Simulation summary

| Crystal | Symmetry | System | Method | Remark | Result | experiment |
|---|---|---|---|---|---|---|
| MgZnF4 | P-42_1m, #113 | +1% biaxial strain in the (001) plane | PBE | - | ε_⊥ (normal to the (001) plane) -0.768 % | - |
| GeTe | - | freestanding sheet | PBE | - | conduction band minimum below the vacuum level 3.24 eV | - |
| HfTi2VO8 | Pmmm | - | PBE | without LO-TO splitting | ω_max(Γ) 818 cm-1 | - |
| BaSb2 | Cmmm, #65 | - | PBE | - | V/N 37.1 Å3/atom | BaSb2 (P21/m): volume 35.13 Å³/atom (diffraction) |
| BaSr7Zn4S12 | Pm | - | PBE | - | E_f -1.66 eV/atom | - |
| Ga2PAs | P3m1, #156 | - | LDA | - | V/N 21.2 Å3/atom | - |
| SnGeN2 | Ima2, #46 | - | PBEsol | - | CBM effective mass 0.26 m_e | - |
| Li2TaSbO6 | P4/m, #83 | - | PBE | - | CBM effective mass 0.35 m_e | - |
| CsPbCl2Br perovskite | P4/mmm, #123 | +2.4% biaxial strain in the (100) plane | PET-OMAD-S+D3(BJ) (machine-learned potential) | - | strain energy E_s 7.750 meV atom⁻¹; direction-averaged in-plane stress σ_ip (positive for tension) 1.345 GPa | - |
| B4Sb2AsP | P-42m, #111 | - | PBE | - | V/N 15.5 Å3/atom | - |
| TaMn2 | P6_3/mmc, #194 | -2% biaxial strain in the (10-10) plane | PBEsol | doubtful | highest spin moment of any atom 0.000 μ_B | - |
| SnSiO4 | Pc, #7 | +1.5% biaxial strain in the (001) plane | HSE06@PBE | - | calculated lowest direct bandgap 5.183 eV | - |
| CaMg2PBi | P3m1, #156 | +3.6% biaxial strain in the (11-20) plane | PBEsol | - | calculated bandgap 0.17 eV | - |
| Mg3FeB8 | Cmmm, #65 | - | PET-OMat-S (machine-learned potential) | - | V/N 8.9 Å3/atom | - |
| CeNiSi2 | Cmcm, #63 | - | PBE+rVV10L | - | electronic density of states near the Fermi level (within about 0.2 eV) 1.152 states/eV per atom | - |
| YSc2GaN4 | R3m, #160 | - | PBE | - | CBM effective mass 0.34 m_e | - |
| cubic CsPbF3 | - | - | PBE | - | V/N 23.6 Å3/atom | volume 22.12 Å³/atom (diffraction) |
| GaAlSb2 | P3m1, #156 | -1.5% biaxial strain in the (10-10) plane, other dimensions held | PBEsol | - | lowest ω_opt(Γ) (< 0 if imaginary) 29.85 cm-1 | - |
| SiO2 | P6222 | - | LDA | - | V/N 13.6 Å3/atom | volume 13.23 Å³/atom (diffraction) |
| LaPd3Se4 | Pm-3n, #223 | -0.75% biaxial strain in the (110) plane | PET-MAD-S 1.6 (machine-learned potential) | - | V/N 21.9 Å3/atom | - |
| Ge8S3Se4Te | Pm | +1.5% shear strain between [001] and [010] | PBE0@PBE | - | calculated bandgap 1.63 eV | - |
| CaIn2 | P63/mmc | +2.4% biaxial strain in the (0001) plane | PBEsol | - | V/N 26.9 Å3/atom | - |
| MgMnO2 | P3m1 | - | PBEsol | not the ground state | C33 148.2 GPa; C44 33.48 GPa | - |
| RbBr | Fm-3m, #225 | on the lattice of RbI | HSE06+D4 | - | calculated bandgap 4.87 eV | unstrained RbBr (rocksalt, Fm-3m): band gap 7.4 eV |
| CdZnS2 | P3m1, #156 | - | PET-OMat-S+D3(BJ) (machine-learned potential) | - | Hill shear modulus 21.56 GPa; Young's modulus E in the Hill approximation 58.23 GPa; C11 90.39 GPa; C12 49.75 GPa; C13 46.48 GPa; C33 122.6 GPa | - |
| MnCoAs | P4/nmm, #129 | +1% biaxial strain in the (001) plane | PBEsol | - | calculated bandgap 0.00 eV | - |
| NbMoN2 | P-3m1 | on the lattice of VMoN2 | PBE | - | mean nearest-neighbour distance 2.122 Å; average nearest-neighbor distance at the 6-coordinate Nb site 2.133 Å | - |
| CrSi2 | P6_422, #181 | -1.2% uniaxial strain along [0001] | PBE | - | harmonic mean of the directional hole effective masses 1.087 m_e; strain energy E_s 2.080 meV atom⁻¹; uniaxial stress (+ tensile, − compressive) -4.564 GPa | unstrained CrSi2 (C40, P6222): hole mass 5 m_e (density-of-states, approximate) |
| HfTiNbN3 | P3m1, #156 | - | PET-OMAD-S (machine-learned potential) | - | C44 195.9 GPa; Hill-averaged Poisson ratio 0.280; polycrystalline longitudinal sound velocity 6.962 km/s; polycrystalline shear wave velocity 3.849 km/s; Debye temperature from elastic wave velocities 584.6 K | - |
| MgZnO2 | C2, #5 | - | PBEsol | - | a 4.574 Å; lattice parameter b 13.60 Å; length of lattice vector c 4.574 Å; density ρ 4.260 g/cm³; mean nearest-neighbour distance 1.970 Å; conventional unit cell angle β 90.01 deg | - |
| Ru2MoSi6 | I4/mmm | - | MACE-MPA-0 (machine-learned potential) | - | C44 96.46 GPa; Hill-averaged Poisson ratio 0.310; polycrystalline longitudinal sound velocity 6.858 km/s; polycrystalline shear wave velocity 3.600 km/s; Debye temperature from elastic wave velocities 507.7 K | - |
| CSi7 | Amm2, #38 | +2.4% biaxial strain in the (100) plane, other dimensions held | PBEsol | - | electronic density of states near the Fermi level (within about 0.2 eV) 0.101 states/eV per atom; strain energy E_s 15.59 meV atom⁻¹; direction-averaged in-plane stress σ_ip (positive for tension) 5.798 GPa | - |